{"formula": "V2SnO6", "sg": "C2/c", "xc": "vdW-DF", "calculated band gap Eg [eV]": 0.48}
{"formula": "alpha-quartz silica", "case": "shear strain of +4.5% between the [0001] and [11-20] directions", "measured": "unstrained SiO2 (hexagonal, P3121): band gap = 8.9 eV (direct)", "xc": "DD-r²SCANH", "calculated band gap Eg [eV]": 10.21}
{"formula": "Ba4PtTeI2", "sg": "P2/m", "xc": "HSE06", "calculated band gap Eg [eV]": 0.00}
{"formula": "Cr2PdTe6", "sg": "P-31m", "xc": "LDA", "calculated band gap Eg [eV]": 0.00}
{"formula": "NaBe4Sb3", "sg": "R-3m", "xc": "SCAN+rVV10", "calculated band gap Eg [eV]": 0.00}
{"formula": "NaIn4I5", "sg": "R-3m", "case": "(0001) biaxial strain, ε = +1.2%", "xc": "PBEsol", "calculated band gap Eg [eV]": 1.12}
{"formula": "Mg2CdZn2Te5", "sg": "I-4m2", "xc": "revTPSS", "calculated band gap Eg [eV]": 1.56}
{"formula": "PbLaAlS4", "sg": "P21/m", "case": "on the lattice of BaLaAlS4", "xc": "PBEsol", "calculated band gap Eg [eV]": 2.00}
{"formula": "TaPd", "sg": "P4/nmm", "case": "uniaxially strained by +1% along [100]", "xc": "PBEsol", "calculated band gap Eg [eV]": 0.00}
{"formula": "europium hydride chloride (EuHCl)", "sg": "P4/nmm", "xc": "WC", "remark": "doubtful: the gap is so narrow that the bands may be crossed or inverted", "calculated band gap Eg [eV]": 0.11}
{"formula": "CrCo2PdN", "sg": "P4/mmm", "case": "uniaxially strained by +1.6% along [001]", "xc": "PBEsol+DMFT", "calculated band gap Eg [eV]": 0.00}
{"formula": "NiRh7Pd2", "sg": "C2", "xc": "HSE06", "calculated band gap Eg [eV]": 0.00}
{"formula": "Cd2Pb", "sg": "Fm-3m", "xc": "PBEsol", "calculated band gap Eg [eV]": 0.00}
{"formula": "Co2AuCuSn4", "sg": "P-3m1", "xc": "AM05", "calculated band gap Eg [eV]": 0.00}
{"formula": "wurtzite magnesium telluride", "case": "shear strain of +3.6% between the [1-100] and [11-20] directions", "measured": "unstrained MgTe (β, wurtzite, P63mc): band gap = 3.49 eV (direct)", "xc": "r²SCAN+rVV10", "calculated band gap Eg [eV]": 3.06}
{"formula": "In4GaP3As2", "sg": "Cm", "xc": "B1WC", "calculated band gap Eg [eV]": 1.07}
{"formula": "Mg3WN4", "sg": "C2/m", "case": "(001) biaxial strain, ε = -0.5%", "xc": "RS-DDH", "calculated band gap Eg [eV]": 3.24}
{"formula": "In2GaP2As", "sg": "Imm2", "xc": "r2SCAN", "calculated band gap Eg [eV]": 0.78}
{"formula": "C10H6P4O4", "sg": "Fmmm", "xc": "HISS", "calculated band gap Eg [eV]": 0.71}
{"formula": "lead(IV) sulfide (PbS2)", "sg": "P63mc", "xc": "QSGW", "calculated band gap Eg [eV]": 0.88}
{"formula": "In2Te", "sg": "Cm", "xc": "HSE06", "calculated band gap Eg [eV]": 0.00}
{"formula": "Ir3RuCu2", "sg": "P4mm", "xc": "BEEF-vdW", "calculated band gap Eg [eV]": 0.00}
{"formula": "Ti7Co", "sg": "Im-3m", "xc": "r²SCAN-L", "calculated band gap Eg [eV]": 0.00}
{"formula": "Ba2ZnS3", "sg": "Pnma", "case": "(001) biaxial strain, ε = +1.6%", "measured": "unstrained Ba2ZnS3 (Pnma): band gap = 3.18 eV (powder, optical absorption spectrum)", "xc": "HISS", "calculated band gap Eg [eV]": 3.27}
{"formula": "TaPt4Ni4", "sg": "I4/mmm", "xc": "PBEsol", "calculated band gap Eg [eV]": 0.00}
{"formula": "Cd5HgSTe5", "sg": "Pmm2", "xc": "HSE06", "calculated band gap Eg [eV]": 1.12}
{"formula": "MgTa5O12", "sg": "C2", "xc": "r2SCAN", "remark": "doubtful: a missing or small moment may come from starting with too little spin, or none", "calculated band gap Eg [eV]": 0.00}
{"formula": "chalcopyrite magnesium silicon arsenide", "case": "-4.5% biaxial strain in (100), no Poisson relaxation", "measured": "unstrained MgSiAs2 (I-42d): optical gap = 1.83 eV (at an unstated temperature)", "xc": "PBEsol", "calculated band gap Eg [eV]": 0.76}
{"formula": "C4H10S", "sg": "P1", "xc": "DD-r²SCANH", "calculated band gap Eg [eV]": 7.28}
{"formula": "Rb2CaMgSb2", "sg": "P-4m2", "case": "uniaxially strained by -1% along [001]", "xc": "r2SCAN", "calculated band gap Eg [eV]": 1.65}
{"formula": "SiI3F", "sg": "Pnma", "case": "external pressure of 4.5 GPa", "xc": "HSE06+D3(BJ)", "calculated band gap Eg [eV]": 3.73}
{"formula": "Cd2SeS", "sg": "Pmc21", "xc": "DSH", "calculated band gap Eg [eV]": 2.09}